Simulation summary

KNbO<sub>2</sub> (potassium niobium oxide) in P6<sub>3</sub>/mmc was studied in PET-OMAD-S (machine-learned potential), where its G<sub>VRH</sub> equals 88.06 GPa, its Young's modulus (Voigt–Reuss–Hill average) equals 219.1 GPa, its C<sub>11</sub> equals 295.5 GPa, its C<sub>12</sub> equals 105.1 GPa, its C<sub>13</sub> equals 50.18 GPa and its C<sub>33</sub> equals 286.2 GPa.
Within vdW-DF-cx, ZB InP (-1% (110) biaxial strain) is found to have a computed min. direct gap of 0.553 eV. In the lab, unstrained InP (F-43m) shows a band gap of 1.29 eV (298 K).
Within DFT-PBEsol, cubic ReO<sub>3</sub> is found to have a wavenumber of the lowest-lying optical phonon at the Brillouin zone centre (negative if imaginary) of 367.4 cm-1, a λ<sub>e</sub>-ph of 0.186 and a mean free path l<sub>e</sub> of conduction electrons at 300 K of 28.21 nm.
Within TASK, half-Heusler TiNiSi (-1.2% strain applied along the [001] axis) is found to have a hole effective mass (harmonic mean over directions) of 0.893 m₀.
antifluorite Na<sub>2</sub>S (+3% (110) biaxial strain) was studied in DFT (LDA), where its atomic volume equals 23 Å³ per atom. Measurements on unstrained Na2S (Fm-3m) find a volume of 23.39 Å³/atom (diffraction).
Within PET-OMAD-S (machine-learned potential), 2H-AlP is found to have a B<sub>0</sub> of 82 GPa. In the lab, AlP (F-43m) shows a bulk modulus of 95 GPa.
Within DFT-PBEsol, γ-TiAl is found to have an elastic Debye temperature θ<sub>D</sub> of 559.9 K.
HfSiC<sub>2</sub> in R3m was studied in DFT (LDA), where its atomic volume equals 13 Å³ per atom.